Simulation summary

Formula	Space group	System	Method	Remark	Result	experimental value
AgCrTe4Zr	#10	-	PBE	-	net magnetization 0.4 Bohr magnetons per atom	-
CuPt-ordered Ga2PAs	R3m	on the lattice of Al2PAs	PET-OMat-S (machine-learned potential)	-	second-order elastic constant C44 37.92 GPa; polycrystalline Poisson's ratio ν (Hill average) 0.239; isotropic aggregate V_P 5.201 km/s; polycrystalline shear wave velocity 3.045 km/s; Debye temperature from elastic wave velocities 357.8 K	-
BiCu6In	#25	+3% biaxial strain in the (001) plane	PBE	-	average DOS within approximately ±0.2 eV of the Fermi level 0.300 states/eV per atom; strain energy per atom 8.340 meV atom⁻¹; average in-plane stress (tensile positive) 2.783 GPa	-
Al7Cu	#65	-	PBE	doubtful: the k-mesh, or the interpolation on it, may be too coarse	average DOS within approximately ±0.2 eV of the Fermi level 0.363 states/eV per atom	-
ordered W0.5Mo0.5STe	#187	-	rev-vdW-DF2	-	G_H 33.66 GPa; Young's modulus E in the Hill approximation 82.67 GPa; second-order elastic constant C11 158.6 GPa; second-order elastic constant C12 58.54 GPa; second-order elastic constant C13 12.54 GPa; second-order elastic constant C33 53.87 GPa	-
AlB5As6	Amm2	-	r²SCAN+rVV10	doubtful: the gap is so narrow that the bands may be crossed or inverted	theoretical minimum direct band gap 0.397 eV	-
P	#64	-	PBE+D3(BJ)	-	volume 18 Å³ per atom	volume = 19.03 Å³/atom (293 K, diffraction)
GeMoSi	#107	+1% biaxial strain in the (001) plane	PBEsol	-	lattice parameter a 3.278 angstrom; lattice constant c 7.980 angstrom; D_calc 7.616 g cm⁻³; average nearest-neighbor distance ⟨d_NN⟩ 2.618 angstrom; shortest Si nearest-neighbour distance 2.606 angstrom; maximum distance from Si to its first-shell neighbors 2.722 angstrom	-